Simulation summary

At the PET-OMat-S (machine-learned potential) level, hafnium niobium nitride (HfNbN2) [P4/mmm, #123] (+1% [100] uniaxial strain) shows a volume of 11.4 Å³/atom.
Experiment gives CrSi2 (P6422) a highest zone-centre phonon of 456 cm⁻¹ (single crystal, 295 K, circularly polarised Raman). According to r²SCAN, CrSi2 [P6422] (remark: without LO-TO splitting) has a highest zone-center phonon of 492 cm-1.
At the WC level, ordered ZnMnSe0.5Te1.5 [P3m1, #156] shows a magnetic moment of 1.20 μB/atom.
At the r²SCAN level, TiTa2W3 intermetallic [P2/m, #10] ((100) biaxial strain, ε = +1.2%) shows a density of states within about 0.2 eV of the Fermi level of 0.915 states/eV per atom, an energy relative to the unstrained cell of 5.457 meV/atom and a mean in-plane stress, positive in tension of 4.296 GPa.
At the SCAN level, LuIn3 intermetallic [Pm-3m, #221] (remark: doubtful) shows a mean Fermi velocity of 7.778 10⁵ m/s.
Experiment gives LaAl2 (Fd-3m) a formation enthalpy of -151 kJ/mol (cubic, 298 K). According to GGA-PBE, cubic Laves phase LaAl2 [Fd-3m] has a formation energy of -0.50 eV/atom.
At the PBE0 level, scandium aluminum gallium nitride (ScAlGaN3) [Cm, #8] shows a theoretical band gap of 4.87 eV.
At the GGA-PBEsol level, ordered Ga0.5Al0.5N [R3m, #160] (+1.5% [11-20] uniaxial strain) (remark: without LO-TO splitting) shows a highest zone-center phonon of 704 cm-1.
As measured, Hg2OI (C2/c) has a = 17.603, b = 6.981, c = 6.701 Å (crystal structure determination, on the paper's own axes). At the PBE+D3(BJ) level, aurivilliusite (Hg2OI) shows a lattice constant a of 17.92 Å, a lattice constant b of 7.041 Å, a lattice constant c of 6.662 Å, a density of 8.763 g/cm³, a mean distance to the nearest neighbour of 2.384 Å and a β of the conventional cell of 101.2 °.
According to GGA-PBEsol, potassium tungsten oxide (K3W4O12) [Im-3m, #229] has a lattice constant a of 7.772 Å, a density of 7.389 g/cm³, a mean distance to the nearest neighbour of 2.068 Å, a shortest distance from O to its first shell of neighbours of 1.943 Å and a longest distance from O to its first shell of neighbours of 1.943 Å.
At the GFN1-xTB (tight binding) level, Ga3P2As [P3m1, #156] (using the In3P2As cell parameters) shows an elastic constant C44 of 24.64 GPa, a Poisson's ratio (Hill average) of 0.144, a longitudinal speed of sound in a polycrystal of 4.212 km/s, a transverse speed of sound in a polycrystal of 2.716 km/s and an elastic Debye temperature of 295.8 K.
Experimentally, GeFe2O4 (Fd-3m) has an ordered moment of 4.05 μB (for Fe, the largest amplitude of a modulated moment, at 1.8 K, by neutron diffraction, on a powder). According to r²SCAN, brunogeierite (GeFe2O4) (at p = 6 GPa) has a density of states within about 0.4 eV of the Fermi level of 0.374 states/eV per atom, a spin polarisation near the Fermi level of -99.20 % and a largest spin moment on one atom of 3.451 μB.
According to PBE+D3(BJ), dipotassium tritelluride [Pnma, #62] ([010]–[001] shear strain: +2.4%) has a theoretical band gap of 0.49 eV.
At the GGA-PBEsol level, TiWRu2 intermetallic [P4/mmm, #123] ((001) biaxial strain, ε = -1.5%) shows a volume of 14.1 Å³/atom.
According to LDA, AgCu2Ge [F-43m] (at 6 GPa) has a volume of 13.0 Å³/atom.
According to PET-OMat-S (machine-learned potential), Pt6GeSi2 [P-6, #174] has a formation energy of -0.54 eV/atom.
According to GGA-PBEsol, tantalum molybdenum carbide (Ta5MoC6) [C2/m, #12] (at p = 20 GPa) has a longest distance from Mo to its first shell of neighbours of 2.174 Å and a change in volume of -5.051 %.
In the lab, NiS (millerite, R3m) shows a density of 5.36 g/cm³. According to GGA-PBEsol, NiS [Fm-3m] has a density of 5.976 g/cm³, a mean distance to the nearest neighbour of 2.327 Å, a lattice constant a of 4.655 Å and a mean distance from the S site to its 6 nearest neighbours of 2.327 Å.
According to HSE06@PBE, a sheet of lead tin oxide (PbSn3O4) (remark: doubtful) has an electron affinity of 1.95 eV.
At the PET-OMat-S+D3(BJ) (machine-learned potential) level, TiSn2S3Se3 [P3m1] (remark: without LO-TO splitting) shows a highest zone-center phonon of 335 cm-1.
According to PBE+D3(BJ), ordered W0.5Mo0.5O2 [P-6m2, #187] ((0001) biaxial strain, ε = -2%) has a lattice constant a of 2.767 Å, a lattice constant c of 10.07 Å, a density of 8.554 g/cm³, a mean distance to the nearest neighbour of 2.027 Å, a shortest distance from Mo to its first shell of neighbours of 2.021 Å and a longest distance from Mo to its first shell of neighbours of 2.021 Å.
Experiment gives AuZn3 (Pm-3n) a formation enthalpy of -93.8 kJ/mol (298 K). According to GGA-PBE, AuZn3 intermetallic [Pm-3m, #221] has a formation energy of -0.11 eV/atom.
According to SevenNet-0 (machine-learned potential), YAgOTe [R3m] (remark: without LO-TO splitting) has a highest zone-center phonon of 217 cm-1.
According to PBEsol+D3(BJ), C15 Al2Ca [Fd-3m, #227] has a Poisson's ratio (Hill average) of 0.192, a longitudinal speed of sound in a polycrystal of 7.128 km/s, a transverse speed of sound in a polycrystal of 4.401 km/s and an elastic Debye temperature of 532.3 K.